Computed values

1. HfZr₂TaS₈, Sc-for-Zr substitution (site 1 of 2) in a sheet, 1/4 substitution: DFT-PBEsol work function Φ 5.4 eV
2. MoAl₁₂ in Im3̄, no. 204, (001) surface plane, 7.5 Å thick: MACE-MPA-0 (machine-learned potential) surface formation energy 1.2 J m⁻²
3. YTeF in R3̄m, no. 166, neutral F-site vacancy, 24-atom cell, μ_i = μ_i(pure element): PET-MAD-S 1.6+D3(BJ) (machine-learned potential) defect formation enthalpy ΔH_f 4.8 eV
4. MnFePdSi in F4̄3m, no. 216: RPBE density of electronic states g(E) within roughly 0.2 eV on either side of the Fermi level 0.368 states/eV per atom, avg. Fermi velocity v_F 4.585 10⁵ m/s, electron spin polarization in an energy window around E_F 70.25 %, highest spin magnetic moment among all atomic sites 3.323 μB
5. TaWMo2S8 in Pmm2, Cl substituting for S (next to 1 Mo and 2 W), 1 in 16: DFT (LDA) density of electronic states g(E) within roughly 0.4 eV on either side of the Fermi level 0.302 states/eV per atom
6. CuAu-type Ga₀.₅In₀.₅P, Si-for-In substitution, Si doping level: 25%: DFT-PBE calculated largest energy gap near the Fermi level 0.605 eV, calculated ε(lowest unoccupied) − ε(highest occupied) 0.000 eV; vs expt.: undoped Ga0.5In0.5P (alloy, F-43m): band gap 1.9 eV (295 K)
7. W5Mo2 in Fmmm: DFT-r2SCAN ΔE_f 0.0 eV/atom
8. GeBiAsSe₄, sheet: DFT-PBEsol (remark: doubtful) electron affinity 5.0 eV
9. HfZrTiN3 in Imm2, neutral Zr vacancy, 30-atom cell: SCAN density of electronic states g(E) within roughly 0.4 eV on either side of the Fermi level 0.297 states/eV per atom
10. ordered Sc₀.₈In₀.₂N in I4/mmm, no. 139: DFT-r2SCAN unit-cell edge length a 3.208 Å, cell parameter along the c axis 22.79 Å, crystal density 5.163 g/cm^3, mean nearest-neighbour (NN) spacing 2.242 Å, minimum nearest-neighbour distance 2.218 Å
11. Sc2TiSiO7 in Cm: DFT-r2SCAN calculated E_g 4.6 eV
12. TaNb₂CN₂ in Imm2, no. 44: DFT-PBE ΔE_f -0.9 eV/atom
13. KCaCO₃F in P6̄m2, no. 187: HSE06@PBE calculated E_g 6.1 eV
14. Ga3AlAs2P2 in Cm, (010) surface, 5.9 Å film: HSE06@PBE ionization potential 5.7 eV
15. ordered Al₀.₅In₀.₂₅Ga₀.₂₅Sb in P4̄2m, no. 111: DFT (LDA) (remark: doubtful: the gap is so narrow that the bands may be inverted) reciprocal of the direction-averaged inverse hole effective mass 0.064 mₑ
16. ordered Sn₀.₂₅Si₀.₇₅ in Fmm2, no. 42, (010) surface plane, H-capped slab of thickness 9.6 Å: rSCAN electron affinity 3.8 eV
17. RuPt₄ in I4/mmm, no. 139, (110) surface plane, 5.9 Å thick: DFT-PBE density of electronic states g(E) within roughly 0.2 eV on either side of the Fermi level 1.564 states/eV per atom
18. boron nitride (BN), Si-for-B substitution in a sheet, 1/16 substitution: DFT-PBE (remark: doubtful) ionization potential 4.5 eV
19. ordered Ta₀.₅Nb₀.₅N in P6̄m2, no. 187: LAK density of electronic states g(E) within roughly 0.4 eV on either side of the Fermi level 0.054 states/eV per atom
20. ordered Mg₀.₂₅Cd₀.₂₅Zn₀.₅O in P3m1, no. 156, (112̄0) surface plane, 6.7 Å thick: HSE06@PBE electron affinity 4.3 eV
21. barium titanate (BaTiO₃) in Amm2, no. 38, H-for-O substitution (next to 2 Ti), H doping level: 8.33%: DFT-PBE calculated largest energy gap near the Fermi level 2.021 eV, calculated ε(lowest unoccupied) − ε(highest occupied) 0.000 eV; vs expt.: undoped BaTiO3 (phase not stated): band gap 3.41 eV (polycrystal, thermal gap extrapolated to 0 K from high-temperature redox enthalpies, high-temperature equilibrium conductivity)
22. NbPS in Immm, no. 71, neutral P-site vacancy, 30-atom cell, μ_i = μ_i(pure element): DFT-PBE defect formation enthalpy ΔH_f 1.4 eV
23. barium zinc fluoride (BaZnF₄) in Cmc2₁, no. 36, (010) surface plane, 14.6 Å thick: DFT-PBEsol ionization potential 7.3 eV
24. BiSbSe₃ in R3m, no. 160: MACE-MPA-0+D3(BJ) (machine-learned potential) shear modulus (VRH average) 16.29 GPa, E_VRH 42.42 GPa, elastic modulus C11 70.58 GPa, elastic modulus C12 27.46 GPa, elastic modulus C13 25.46 GPa, elastic modulus C33 39.03 GPa